First-principles data

cubic ordered ZnTe0.75Se0.25 (space group Pm-3m) / GGA-PBEsol / calculated E_gap 0.00 eV
wurtzite AlSb (space group P63mc), -0.5% biaxial strain parallel to (11-20) / GLLB-SC / m_h* (harmonic average over directions) 0.289 m₀ [expt.: unstrained AlSb (F-43m): hole mass 0.4 m_e]
Hf3SnSe8 (space group P-3m1) / r²SCAN+D3(BJ)-ATM / cell volume per atom 25.9 Å^3/atom
monoclinic ZrNiGe2Si2 (space group C2) / GGA-PBEsol / density 6.313 g cm⁻³ / average nearest-neighbor distance ⟨d_NN⟩ 2.577 angstrom / lattice parameter a 5.045 angstrom / cell length b 8.207 angstrom / unit-cell parameter c 5.070 angstrom / lattice angle β of the conventional cell 118.3 deg
tetragonal ordered InAs0.5P0.5 (space group P-4m2) / LDA / electronic DOS in a window of about ±0.2 eV centered on the Fermi energy 0.396 states/eV per atom / average band velocity magnitude at E_F 9.615 10⁵ m/s
CdSnO3 (space group R32), -0.8% biaxial strain in the (11-20) plane / GGA-PBEsol / CBM effective mass 0.15 m₀
cubic perovskite CaSnO3 / HSE06@PBE / calculated lowest direct bandgap 4.977 eV
beta-AlCo / r²SCAN / electronic DOS in a window of about ±0.2 eV centered on the Fermi energy 0.360 states/eV per atom / average band velocity magnitude at E_F 3.276 10⁵ m/s
orthorhombic W2PtNi (space group Pmmm), +1.5% biaxial strain parallel to (001) / EAM (force field) (remark: without LO-TO splitting) / highest Γ-point phonon frequency 199 cm⁻¹
trigonal ordered In0.5Ga0.5As (space group P3m1) / GGA-PBE / lowest Γ-point phonon frequency excluding acoustic modes (imaginary reported as negative) 46.00 cm⁻¹
rhombohedral InAlO3 (space group R3c), +2% biaxial strain parallel to (0001) / PET-OMat-S (machine-learned potential) / cell volume per atom 10.8 Å^3/atom
trigonal Se (space group P3221), +0.8% biaxial strain in the (0001) plane / optB88-vdW (remark: without LO-TO splitting) / highest Γ-point phonon frequency 198 cm⁻¹ [expt.: unstrained Se (trigonal, P3121): highest zone-centre phonon 237 cm⁻¹ (A1 Raman)]
zinc-blende ZnS, shear strain of +1.5% between the [110] and [001] directions / HSE06@PBE / calculated E_gap 3.35 eV [expt.: unstrained ZnS (β, F-43m): band gap 3.6 eV (0 K)]
cubic Zn2Si (space group Fd-3m) / PET-MAD-S 1.6 (machine-learned potential) (remark: without LO-TO splitting) / highest Γ-point phonon frequency 311 cm⁻¹
monoclinic PtNi3SiGe3 (space group Pm) / GGA-PBE / cell volume per atom 14.2 Å^3/atom
monoclinic Zr4Hf3N7 (space group C2/m), +1% biaxial strain parallel to (001) / vdW-DF / electronic DOS in a window of about ±0.4 eV centered on the Fermi energy 0.300 states/eV per atom
tetragonal BaCuTiO4 (space group I4mm), pressure: 8 GPa / MACE-MPA-0 (machine-learned potential) / cell volume per atom 12.4 Å^3/atom
GeSb2Se2Te2, 2D sheet, +2% in-plane uniaxial strain perpendicular to the shortest lattice vector, other dimensions fixed / r²SCAN / calculated E_gap 0.45 eV
monoclinic AlBP2 (space group C2/m) / LDA / cell volume per atom 14.3 Å^3/atom
monoclinic ordered Sb2S1.5Se1.5 (space group Pm), +1% [010] uniaxial strain / HSE06 / calculated E_gap 1.40 eV [expt.: Sb2S1.5Se1.5 (alloy, Pnma): band gap 1.33 eV (nanostructure, optical absorption)]
monoclinic Sc3Ga2AlN6 (space group Cm) / GGA-PBEsol / m_h* (harmonic average over directions) 0.793 m₀
rhombohedral Cd2TiSnO6 (space group R3) / GGA-PBEsol / m_h* (harmonic average over directions) 1.249 m₀
CaMnBi2 (space group I-4m2) / GGA-PBE (remark: doubtful) / electronic DOS in a window of about ±0.2 eV centered on the Fermi energy 0.232 states/eV per atom
cubic perovskite CaNbO3 (space group Pm-3m), on the lattice of SrNbO3 / GGA-PBE / average nearest-neighbor distance ⟨d_NN⟩ 2.200 angstrom / average Ca-site bond length (12 nearest neighbors) 2.873 angstrom
trigonal NbAlMo (space group P3m1) / revPBE / cell volume per atom 16.7 Å^3/atom
half-Heusler ScNiBi (space group F-43m) / GGA-PBE / cell volume per atom 20.5 Å^3/atom
Al3PAsSb (space group Cm), +4.5% biaxial strain in the (001) plane / PBE0 / calculated lowest direct bandgap 2.372 eV
orthorhombic TiMoCoAl (space group Pmmm), -1.5% biaxial strain parallel to (010) / PET-OMat-S (machine-learned potential) (remark: without LO-TO splitting) / highest Γ-point phonon frequency 408 cm⁻¹
tetragonal CuAlTe2 (space group I-42d) / GGA-PBEsol / lattice parameter a 6.014 angstrom / unit-cell parameter c 11.97 angstrom / density 5.303 g cm⁻³ / average nearest-neighbor distance ⟨d_NN⟩ 2.581 angstrom [expt.: a = 5.96, c = 11.77 Å (chalcopyrite, 298 K), density 5.5 g/cm³ (chalcopyrite)]
orthorhombic VTaSiGe (space group Pmmm) / GGA-PBE / electronic DOS in a window of about ±0.2 eV centered on the Fermi energy 0.611 states/eV per atom
trigonal InGaAlN3 (space group P3m1) / GGA-PBEsol / S-wave velocity of the polycrystalline material 3.783 km/s / elastic Debye temperature θ_D 543.3 K
rhombohedral ordered In0.8Ga0.2Sb0.4As0.6 (space group R3m) / PET-OMat-S (machine-learned potential) / elastic modulus C44 21.01 GPa